* Be3BN3 (P63), interstitial H: the study of a defect in DD-RSH-CAM (on r2SCAN+rVV10's structures) DD-RSH-CAM donor ionization energy of interstitial hydrogen (level below E_C) 2.25 eV, acceptor charge transition level (CTL) of the defect above E_V in DD-RSH-CAM 3.89 eV, deepest defect level from the nearest band edge (DD-RSH-CAM) 2.25 eV
* Ru₂NaAs₂ (I4/mmm, tetragonal): r2SCAN+rVV10 volume per atom 18 A^3/atom
* Ni₂ZrAs (100) surface (Fm3̄m, cubic), spin polarization neglected: DFT-PBE vacuum work function 3.9 eV
* Au₂Ba (202̄1) surface (P6/mmm, hexagonal): DFT-r2SCAN γ_surf 0.7 J/m2
* Si supercell with 1 additional C, 2 additional Si and a net charge of +2 (structure no. 207982): our DFT code (PBEsol) energy referenced to the starting point 0.21 eV
* Mg₄PCl₅ (C2/m, monoclinic): r2SCAN+rVV10 volume per atom 21 A^3/atom
* SnHfO₄ (Pmmm, orthorhombic): DFT-HSE06 calculated energy band gap 3.9 eV
* CuZn2AlS4 (Pnma), P on S's site: r2SCAN+rVV10, against HSE06's band edges acceptor transition level relative to the valence band maximum 1.02 eV, depth of the deepest CTL from the closest band edge 1.02 eV
* YLiK₂F₆ (Fm3̄m, cubic): DFT-r2SCAN calculated energy band gap 7.8 eV
* Cd₂HgF₆ (Immm, orthorhombic): r2SCAN+rVV10 ΔH_f -2.2 eV per atom
* In₂BaLiI₅ (Cmc2₁, orthorhombic): r2SCAN+rVV10 ΔH_f -1.2 eV per atom
* GeH3(CN): our DFT code (PBE-D3) molar volume V_m 49.2 cm³/mol, density ρ 2.07 g/cc
* SnPbS₂ (Pmc2₁, orthorhombic): DFT-HSE06 calculated minimum direct band gap 1.58 eV
* LiIrSn4 (I4/mcm): DFT-PBE volume per atom 21 A^3/atom [experimental value: volume = 20.21 Å³/atom (diffraction)]
* Rb2SiS3 (C2/m): DD-r2SCANH with spin-orbit coupling calculated energy band gap 5.2 eV
* GaIn₃Ir₄B₂ (010) surface (C2, monoclinic): the study of adsorption in BEEF-vdW (on RPBE's structures) standard deviation of the hydrogen adsorption energy over the BEEF-vdW ensemble 0.09 eV
* TcLi₃O₅ (001) surface (P1̄, triclinic): HSE06, with the vacuum from r2SCAN+rVV10 HSE06 ionization potential 8.33 eV, depth of the HSE06 conduction band minimum below the vacuum level 5.58 eV
* 10% GaSe-alloyed InSe (dopant: Cd at 10^17.6/cm³, T_growth: 650 °C, anion share: 0.9, hydrogen pressure during growth: 10^0 bar): our DFT code (r2SCAN) decimal logarithm of the hole number density per cubic centimetre 17.43, decimal logarithm of the solubility in atoms per cubic centimetre 17.80, dopant supersaturation -0.0468 eV
* Li₁₃MgO₁₀P (P4̄, tetragonal): DFT-r2SCAN net spin moment 0.0 Bohr magnetons per atom
* ThPtIn (P-62m): DFT-r2SCAN volume per atom 23 A^3/atom
* Al₇Cu₁₆Tm₆ (Fm3̄m, cubic): DFT-r2SCAN ΔH_f -0.4 eV per atom
* SnHgSrS₄ (I4̄, tetragonal): DFT-r2SCAN net spin moment 0.0 Bohr magnetons per atom
* NbAsS₂ (R3̄m, rhombohedral): r2SCAN+rVV10 volume per atom 20 A^3/atom
* MgTe incorporating 17% ZnTe and 10^15.8 nitrogen atoms per cm³, grown at 700 °C with anion share 0.7 under a hydrogen pressure of 10^0 bar and subsequently heat-treated at 600 °C: VASP (PBEsol) (remark: an upper limit) base-10 logarithm of the compensating charge per cubic centimeter 12
* ZnS incorporating 15% ZnSe and 10^16.4 sodium atoms per cm³, grown at 1000 °C with anion share 1 under a hydrogen pressure of 10^−1 bar and subsequently heat-treated at 500 °C: HSE (33% exact exchange) defect and phase energies in mass action (remark: hydrogen from H2 or its compound with the anion, whichever gives it the lower chemical potential; in holes, at the solubility limit) log10 of the maximum achievable doping in cm⁻³ 13.61
* Sn₂CuRhLa (P4/nmm, tetragonal): DFT-r2SCAN calculated energy band gap 0.0 eV
* LaGdAc2O6 (C2/m): DFT-r2SCAN volume per atom 17 A^3/atom
* CdBi₂O₄ (C2/m, monoclinic): DFT-HSE06 calculated energy band gap 3.5 eV
* Al₃PtTi (I4/mmm, tetragonal): DFT-r2SCAN density ρ 6.42 g/cc, E_compound − E_competing phases 54 meV/atom, E_coh 4.97 eV per atom, density of states at the Fermi level 0.40 per eV per atom
* Li₄Si₂S₃ (P3̄m1, trigonal): DFT-r2SCAN density ρ 1.89 g/cc, E_coh 3.83 eV per atom
* Zn-doped GaSb (10^20.21 cm⁻³) grown at 700 °C with an anion share of 1: VASP (PBEsol) decimal logarithm of the hole number density per cubic centimetre 20.21, thermal ionisation energy of the acceptor 0.0105 eV, base-10 logarithm of the compensating charge per cubic centimeter 16.26, dopant supersaturation -0.478 eV
* AlNi₄La (Cmmm, orthorhombic), H interstitial: DFT-r2SCAN binding energy of an extra hydrogen atom to the host lattice 0.28 eV, volume change on inserting one H atom 3.2 Å^3, Δμ_tot of the cell upon incorporation of a single H atom 0.00 Bohr magnetons